First-principles data

DFT-HSE06 run on Ni-Cu-Al compound Ni2CuAl3 (space group P4/mmm), Mn-on-Cu substitution, 1 in 4 finished: density of states within about 0.4 eV of the Fermi level = 0.225 states/eV per atom, spin polarisation near the Fermi level = -5.77 %, largest spin moment on one atom = 3.907 μB
MACE-MPA-0 (machine-learned potential) run on TiVC (titanium vanadium carbide) (space group I-4m2) finished: bulk modulus = 168 GPa
r2SCAN+D3(BJ)-ATM run on Ga3N2P (space group R3), neutral N vacancy (site 2 of 2), 24-atom cell, from the pure elements finished: defect formation energy = 2.38 eV
DFT-HSE06 run on NaCuTiS3 (space group Pnma), Pt substituting for Cu, 1 in 8 finished: calculated widest gap near the Fermi level = 0.360 eV, calculated gap between filled and empty levels = 0.000 eV
r2SCAN+SOC run on Sr2HgP2 (space group Cmc21), Sb substituting for P (8-fold site), 1 in 12 finished: calculated widest gap near the Fermi level = 0.616 eV, calculated gap between filled and empty levels = 0.616 eV
DFT-r2SCAN run on Zr4InC2Se (space group P-6m2), neutral Zr monovacancy (site 1 of 2), 32-atom cell finished: density of states within about 0.4 eV of the Fermi level = 0.301 states/eV per atom
mTASK run on In2S3 (indium sulfide) (space group Pbam), sheet, 2 layers finished: calculated band gap = 2.98 eV [measured: bulk In2S3 (β, I41/amd): band gap 2.0 eV]
DFT-HSE06 run on HfGeO4 (space group I41/amd), neutral H interstitial, 36-atom cell finished: largest shift of a host atom = 0.556 Å
DFT-r2SCAN run on Cd5Zn5S8Se2 (space group Cm), neutral Se monovacancy (site 1 of 2), 40-atom cell finished: mean outward shift of the defect site's first shell of neighbours = -0.315 Å, largest shift of a host atom = 0.699 Å
DFT-r2SCAN run on BaAu3Ge (space group C2/m), Ag substituting for Au (4-fold site), 1 in 18 finished: density of states within about 0.4 eV of the Fermi level = 0.356 states/eV per atom
TM run on Pt2SSe3, neutral S-on-Pt antisite defect (next to 1 S and 5 Se) in a sheet, 24-atom cell finished: calculated widest gap near the Fermi level = 1.016 eV, calculated gap between filled and empty levels = 1.016 eV
DFT-r2SCAN run on HfZrMoSi2 (hafnium zirconium molybdenum silicide) (space group Cmmm) finished: transverse speed of sound in a polycrystal = 3.701 km/s, elastic Debye temperature = 476.2 K
r2SCAN+SOC run on Zr4NbCN4 (space group Cm), neutral N interstitial, 30-atom cell, from the pure elements (remark: doubtful: it includes the strain energy of another functional's geometry) finished: defect formation energy = 2.37 eV
DFT-HSE06 run on MgCd5Te6 (magnesium cadmium telluride) (space group Cm), (010) slab, 13.7 Å film finished: ionization potential = 5.91 eV
SOGGA run on LaCrSe3 (space group Pnma), (010) surface, 7.9 Å film finished: net moment = 0.60 μB per atom
vdW-DF run on Ti-Ta-Mo compound TiTaMo3 (space group Fmm2), (010) slab, 9.1 Å film (remark: doubtful: the average over energy may be far from the value at the Fermi level itself, and can even change the other way) finished: density of states within about 0.2 eV of the Fermi level = 1.030 states/eV per atom
r2SCAN+D3(BJ) run on UO2Br (space group Cmcm), sheet, 1 layer finished: net moment = 0.25 μB per atom
optB88-vdW run on La-Rh-Zn compound La2Rh2Zn (space group C2/c), (001) slab, 11.5 Å film finished: work function = 3.18 eV
DFT-r2SCAN run on Ti-Au-Al compound TiAuAl (space group F-43m), (110) slab, 6.4 Å film finished: work function = 4.23 eV
DFT-HSE06 run on Y-Sn compound Y3Sn7 (space group Cmmm), neutral Sn monovacancy (site 1 of 4), 30-atom cell finished: density of states within about 0.4 eV of the Fermi level = 0.325 states/eV per atom
MACE-MPA-0 (machine-learned potential) run on MgPd5 (space group R32), Ni substituting for Pd (next to 2 Mg and 10 Pd), 1 in 20 finished: substitution energy = 0.46 eV
M05 run on Cd5ZnS4Te2 (space group P3m1) finished: calculated widest gap near the Fermi level = 1.620 eV, calculated gap between filled and empty levels = 1.620 eV
DFT-r2SCAN run on ScMnGe (scandium manganese germanide) (space group P4/nmm), (001) slab, 20.2 Å film finished: calculated band gap = 0.00 eV
N12 run on Y-Rh-Sn compound YRh2Sn (space group P63/mmc) finished: density of states within about 0.2 eV of the Fermi level = 0.746 states/eV per atom
HISS+SOC run on CuSe2Cl (space group P21/c), sheet, 3 layers finished: ionization potential = 6.81 eV
PET-OMAD-S (machine-learned potential) run on Sr-Pd-Al compound SrPd2Al (space group P63/mmc) (remark: without LO-TO splitting) finished: top optical phonon = 297 cm⁻¹
DFT-PBEsol run on Ba-Sr-Pt compound Ba3SrPt3 (space group R-3), (11-20) slab, 9.3 Å film finished: surface energy = 0.59 J/m²
DFT-HSE06 run on La-Ag-Sn compound La5AgSn2 (space group I4/mmm) finished: density of states within about 0.4 eV of the Fermi level = 0.876 states/eV per atom
DFT-HSE06 run on Mo-Ni-Cu compound MoNiCu (space group P-6m2), neutral Mo-on-Ni antisite defect, 36-atom cell, from the pure elements (remark: doubtful: it includes the strain energy of another functional's geometry) finished: defect formation energy = 1.83 eV
PET-OMat-S (machine-learned potential) run on PtCu2Al2 (space group P3m1), neutral Al vacancy (8-fold site), 30-atom cell, from the pure elements finished: defect formation energy = 1.83 eV
WC run on HgZnS2 (mercury zinc sulfide) (space group Pm), neutral Zn-on-Hg antisite defect (site 3 of 3), 24-atom cell finished: calculated widest gap near the Fermi level = 0.451 eV, calculated gap between filled and empty levels = 0.451 eV
SevenNet-0 (machine-learned potential) run on YAlO3 (yttrium aluminum oxide) (space group Pnma) finished: volume = 10.5 Å³ per atom [measured: YAlO3 (P63/mmc): volume 12.34 Å³/atom (diffraction)]